[GGA-PBEsol] ordered Mg₀.₂₅Zn₀.₇₅Se₀.₅S₀.₅ (space group Cmm2): density = 4.250 g/cc, mean nearest-neighbor separation = 2.380 angstrom, lattice parameter along the a axis = 7.852 angstrom, b = 7.910 angstrom, lattice parameter c = 5.568 angstrom, average distance from S to its 4 nearest neighbors = 2.370 angstrom
[GGA-PBEsol] GeTe2 (space group I-42d): density = 5.778 g/cc, mean nearest-neighbor separation = 2.611 angstrom, lattice parameter along the a axis = 5.803 angstrom, lattice parameter c = 11.19 angstrom, average distance from Te to its 2 nearest neighbors = 2.611 angstrom
[r2SCAN meta-GGA] ordered Hf₀.₅Zr₀.₅Ta₀.₅Nb₀.₅Sn (space group C2): density = 10.28 g/cc, mean nearest-neighbor separation = 2.893 angstrom, average distance from Nb to its 8 nearest neighbors = 2.904 angstrom, average distance from Ta to its 8 nearest neighbors = 2.897 angstrom
[r2SCAN meta-GGA] Ta2V4FeIr (space group Pm): density = 11.90 g/cc, mean nearest-neighbor separation = 2.461 angstrom, lattice parameter along the a axis = 4.846 angstrom, b = 4.809 angstrom, lattice parameter c = 4.871 angstrom, β (conventional cell) = 90.13 °
[r2SCAN+D3(BJ)] zirconium trisulfide (space group P2₁/m): density = 3.744 g/cc, mean nearest-neighbor separation = 2.332 angstrom, lattice parameter along the a axis = 5.134 angstrom, b = 3.633 angstrom, lattice parameter c = 8.984 angstrom, β (conventional cell) = 97.27 ° [experimental value: density = 3.66 g/cm³ (monoclinic, 298 K), a = 5.124, b = 3.624, c = 8.98 Å (diffraction, on the paper's own axes)]
[GGA-PBEsol] FeRu₃Zn₁₂ (space group Amm2): density = 9.035 g/cc, mean nearest-neighbor separation = 2.601 angstrom, lattice parameter along the a axis = 5.237 angstrom, b = 5.238 angstrom, lattice parameter c = 15.32 angstrom, average distance from Ru to its 12 nearest neighbors = 2.655 angstrom
[r2SCAN meta-GGA] ZrTa₂MoSiGe (space group C2): density = 10.74 g/cc, mean nearest-neighbor separation = 2.639 angstrom, average distance from Si to its 10 nearest neighbors = 2.654 angstrom, average distance from Ge to its 10 nearest neighbors = 2.654 angstrom
[r2SCAN meta-GGA] Sn₂Si₃Ge₂C (space group Pm): density = 4.690 g/cc, mean nearest-neighbor separation = 2.218 angstrom, lattice parameter along the a axis = 6.765 angstrom, b = 3.923 angstrom, lattice parameter c = 6.825 angstrom, β (conventional cell) = 110.5 °
[r2SCAN meta-GGA] Ca2Y3LuO8 (space group Cm): density = 5.525 g/cc, mean nearest-neighbor separation = 2.240 angstrom, lattice parameter along the a axis = 10.94 angstrom, b = 3.286 angstrom, lattice parameter c = 10.86 angstrom, β (conventional cell) = 90.20 °
[r2SCAN meta-GGA] MnPt₄Co₄ (space group I4/mmm): density = 14.75 g/cc, mean nearest-neighbor separation = 2.515 angstrom, lattice parameter along the a axis = 8.047 angstrom, lattice parameter c = 3.724 angstrom, average distance from Co to its 12 nearest neighbors = 2.627 angstrom
[r2SCAN meta-GGA] V₅Se₂S₂ (space group C2/m): density = 5.913 g/cc, mean nearest-neighbor separation = 2.381 angstrom, lattice parameter along the a axis = 12.71 angstrom, b = 3.245 angstrom, lattice parameter c = 8.879 angstrom, β (conventional cell) = 133.0 °
[r2SCAN meta-GGA] ordered InGa₀.₅Al₀.₅NP (space group Pm): density = 4.850 g/cc, mean nearest-neighbor separation = 2.109 angstrom, lattice parameter along the a axis = 6.415 angstrom, b = 3.678 angstrom, lattice parameter c = 12.26 angstrom, β (conventional cell) = 99.67 °
[HSE06 hybrid DFT] ordered Ba₀.₅Sr₂.₅Ti₂O₇ (space group Cmmm): density = 5.258 g/cc, mean nearest-neighbor separation = 2.110 angstrom, lattice parameter along the a axis = 5.538 angstrom, b = 20.41 angstrom, lattice parameter c = 5.538 angstrom, average distance from Sr to its 9 nearest neighbors = 2.702 angstrom
[GGA-PBEsol] AgAuSn₂Sb₂ (space group Pca2₁): density = 8.745 g/cc, mean nearest-neighbor separation = 2.719 angstrom, lattice parameter along the a axis = 6.753 angstrom, b = 6.722 angstrom, lattice parameter c = 13.15 angstrom, average distance from Au to its 6 nearest neighbors = 2.744 angstrom
[r2SCAN+D3(BJ)] ordered SnTe₀.₂₅S₁.₇₅ (space group Fmm2): density = 4.177 g/cc, mean nearest-neighbor separation = 2.443 angstrom, lattice parameter along the a axis = 7.560 angstrom, b = 7.695 angstrom, lattice parameter c = 22.60 angstrom, average distance from S to its 2 nearest neighbors = 2.422 angstrom
[HSE06 hybrid DFT] ordered Mg₀.₂Cd₀.₆Hg₀.₂Se₀.₂Te₀.₈ (space group Cm): density = 5.669 g/cc, mean nearest-neighbor separation = 2.754 angstrom, lattice parameter along the a axis = 23.76 angstrom, b = 4.578 angstrom, lattice parameter c = 6.444 angstrom, β (conventional cell) = 105.7 °
[HSE06 hybrid DFT] InAlGaN₃ (space group Pmn2₁): density = 5.735 g/cc, mean nearest-neighbor separation = 1.938 angstrom, lattice parameter along the a axis = 3.248 angstrom, b = 9.879 angstrom, lattice parameter c = 4.576 angstrom, average distance from Ga to its 4 nearest neighbors = 1.973 angstrom
[r2SCAN meta-GGA] PdPt5Ge3 (space group Amm2): density = 15.55 g/cc, mean nearest-neighbor separation = 2.499 angstrom, lattice parameter along the a axis = 3.633 angstrom, b = 11.56 angstrom, lattice parameter c = 6.611 angstrom, average distance from Pt to its 10 nearest neighbors = 2.774 angstrom
[r2SCAN meta-GGA] KRbPt2F12 (space group R-3m): density = 5.032 g/cc, mean nearest-neighbor separation = 2.026 angstrom, lattice parameter along the a axis = 7.589 angstrom, lattice parameter c = 14.74 angstrom, average distance from Rb to its 12 nearest neighbors = 2.965 angstrom, average distance from K to its 12 nearest neighbors = 2.864 angstrom
[HSE06 hybrid DFT] Mg4AsSe2I (space group I-4): density = 3.310 g/cc, mean nearest-neighbor separation = 2.591 angstrom, lattice parameter along the a axis = 6.119 angstrom, lattice parameter c = 12.24 angstrom, average distance from Mg to its 3 nearest neighbors = 2.566 angstrom
[r2SCAN meta-GGA] ScNbFeGe₂ (space group C2/m): density = 7.001 g/cc, mean nearest-neighbor separation = 2.465 angstrom, lattice parameter along the a axis = 9.997 angstrom, b = 3.848 angstrom, lattice parameter c = 9.440 angstrom, β (conventional cell) = 117.7 °
[r2SCAN meta-GGA] Sc3AgZn8 (space group P3m1): density = 6.589 g/cc, mean nearest-neighbor separation = 2.685 angstrom, lattice parameter along the a axis = 5.144 angstrom, lattice parameter c = 8.423 angstrom, average distance from Sc to its 16 nearest neighbors = 3.050 angstrom, average distance from Ag to its 16 nearest neighbors = 3.046 angstrom
[HSE06 hybrid DFT] CuZnGaS3 (space group Cm): density = 4.220 g/cc, mean nearest-neighbor separation = 2.286 angstrom, lattice parameter along the a axis = 6.590 angstrom, b = 11.38 angstrom, lattice parameter c = 6.585 angstrom, β (conventional cell) = 109.9 °
[r2SCAN meta-GGA] HfNbTa6C4 (space group Cm): density = 13.77 g/cc, mean nearest-neighbor separation = 2.197 angstrom, lattice parameter along the a axis = 9.973 angstrom, b = 6.264 angstrom, lattice parameter c = 7.367 angstrom, β (conventional cell) = 132.6 °
[r2SCAN meta-GGA] ZrAgPdSn (space group F-43m): density = 9.440 g/cc, mean nearest-neighbor separation = 2.894 angstrom, average distance from Pd to its 8 nearest neighbors = 2.894 angstrom, average distance from Ag to its 8 nearest neighbors = 2.894 angstrom
[r2SCAN+D3(BJ)] OsO2BrCl (space group Fmm2): density = 5.653 g/cc, mean nearest-neighbor separation = 2.077 angstrom, lattice parameter along the a axis = 5.241 angstrom, b = 15.73 angstrom, lattice parameter c = 14.43 angstrom, average Cl nearest-neighbor distance = 2.338 angstrom
[HSE06 hybrid DFT] Ag4Cd2SnGeS8 (space group Pm): density = 4.767 g/cc, mean nearest-neighbor separation = 2.401 angstrom, lattice parameter along the a axis = 6.716 angstrom, b = 7.963 angstrom, lattice parameter c = 7.191 angstrom, β (conventional cell) = 90.22 °
[r2SCAN meta-GGA] Cs2Na2Mg3CdSb4 (space group Cm): density = 4.183 g/cc, mean nearest-neighbor separation = 3.108 angstrom, lattice parameter along the a axis = 20.50 angstrom, b = 4.918 angstrom, lattice parameter c = 8.517 angstrom, β (conventional cell) = 114.5 °
[GGA-PBEsol] lead orthogermanate (space group Fddd): density = 8.095 g/cc, mean nearest-neighbor separation = 1.966 angstrom, lattice parameter along the a axis = 6.928 angstrom, b = 9.866 angstrom, lattice parameter c = 13.23 angstrom, average distance from Pb to its 6 nearest neighbors = 2.562 angstrom
[r2SCAN meta-GGA] Ta₄VS₈ (space group Cm): density = 7.087 g/cc, mean nearest-neighbor separation = 2.433 angstrom, lattice parameter along the a axis = 11.52 angstrom, b = 6.989 angstrom, lattice parameter c = 8.213 angstrom, β (conventional cell) = 133.0 °
[r2SCAN meta-GGA] ordered Mo₁.₅W₀.₅CrPdN (space group Fmmm) (remark: doubtful): density = 10.25 g/cc, mean nearest-neighbor separation = 2.181 angstrom, lattice parameter along the a axis = 7.960 angstrom, b = 8.144 angstrom, lattice parameter c = 8.165 angstrom, average distance from Mo to its 2 nearest neighbors = 2.041 angstrom
[r2SCAN meta-GGA] CrB-type titanium monoboride: density = 4.590 g/cc, mean nearest-neighbor separation = 2.087 angstrom, average distance from Ti to its 7 nearest neighbors = 2.385 angstrom [experimental value: TiB (Pnma): density = 4.5 g/cm³]